Computed values

Task: estimate the r2SCAN+D3(BJ) result for AuS2Cl in C2221 (uniaxial strain ∥ [100]: +0.5%).
Answer: volume per atom 24.3 Å3/atom

Task: estimate the DFT-r2SCAN result for Sc4IrCu3 in P4/mmm.
Answer: bulk modulus 110 GPa

Q: What does r2SCAN0 give for Ga4AlBAs6 in P3m1?
A: The theoretical band gap is 1.53 eV.

Q: What does HSE06+D3(BJ) give for C2N2O3 in Pnma?
A: The theoretical E_g^dir is 4.338 eV.

Task: estimate the DFT (LDA) result for TaSn2 in P6222 (remark: doubtful: it includes the strain energy of another functional's geometry).
Answer: formation enthalpy 0.01 eV per atom

Task: estimate the HSEsol result for Lu4FeZn3 in P4/mmm.
Answer: theoretical band gap 0.00 eV

Task: estimate the DFT-r2SCAN result for Pt5Au in P4/mmm.
Answer: volume per atom 15.6 Å3/atom

Task: estimate the DFT (LDA) result for C4H7I2NTe2 in Cc (uniaxial strain ∥ [001]: +3.6%, transverse dimensions constant).
Answer: theoretical band gap 1.77 eV

Task: estimate the PET-MAD-S 1.6 (machine-learned potential) result for Ti3MoSi4 in Pmmm.
Answer: formation enthalpy -0.41 eV per atom

Task: estimate the DFT-r2SCAN result for Ti4CrNi3 in P4/mmm.
Answer: density of electronic states g(E) within roughly 0.2 eV on either side of the Fermi level 1.135 states/eV per atom

Task: estimate the DFT-r2SCAN result for Ti3C in Cmcm.
Answer: density of electronic states g(E) within roughly 0.2 eV on either side of the Fermi level 0.831 states/eV per atom

Q: What does PET-OMAD-S (machine-learned potential) give for YScNb3C4 in Cm (biaxial ε_∥ = +1.2%, (001) plane)?
A: The volume per atom is 13.5 Å3/atom.

Q: What does DFT (LDA) give for Zn4STe3 in R3m?
A: The theoretical E_g^dir is 0.471 eV.

Q: What does DFT (LDA) give for Pt3Cu5 in I-4m2 (remark: doubtful: it includes the strain energy of another functional's geometry)?
A: The formation enthalpy is -0.09 eV per atom.

Task: estimate the MS2 result for SnTiO3 in Amm2 (with the lattice vectors of GeTiO3).
Answer: theoretical band gap 1.05 eV
When unstrained SnTiO3 (R-3) is measured, the band gap is 1.82 eV (powder, diffuse reflectance).

Task: estimate the DFT-r2SCAN result for GdNi2P2 in I4/mmm.
Answer: density of electronic states g(E) within roughly 0.2 eV on either side of the Fermi level 0.306 states/eV per atom, spin polarization P close to the Fermi level 1.23 % and maximum atom-resolved spin moment 6.780 μB

Q: What does r2SCAN+rVV10 give for Cd3Pb2Se4Te in R3m (remark: doubtful)?
A: The CBM effective mass is 0.59 m_0.

Task: estimate the DFT-PBEsol result for Ga2S2Te in I41md (-0.5% uniaxial strain along [100]) (remark: doubtful).
Answer: CBM effective mass 0.37 m_0

Task: estimate the BEEF-vdW result for Ta3NbW2C3 in P3m1.
Answer: formation enthalpy -0.43 eV per atom

Task: estimate the AM05 result for HfSnO4 in Pmn21 (uniaxial strain ∥ [001]: +3%).
Answer: theoretical E_g^dir 2.312 eV

Q: What does rev-vdW-DF2 give for Sr2N in R-3m?
A: The formation enthalpy is -0.70 eV per atom.

Q: What does DFT-PBEsol give for CrFe2Rh in I4/mmm (remark: doubtful)?
A: The elastic stiffness coefficient c12 is 74.14 GPa, the elastic stiffness coefficient c13 is 82.25 GPa, the elastic stiffness coefficient c33 is 258.1 GPa, the elastic stiffness coefficient c44 is 150.7 GPa, the maximum atom-resolved spin moment is 2.095 μB and the Poisson's ratio (Hill) is 0.151.

Task: estimate the SOGGA11 result for PdCo2RhO6 in R3 (R3 configuration, 50% heteroatomic pairs).
Answer: net spin moment 0.10 Bohr magnetons per atom

Q: What does HSEsol give for double perovskite Sr2NiWO6 in I4/m (uniaxial strain ∥ [001]: +1%)?
A: The net spin moment is 0.20 Bohr magnetons per atom.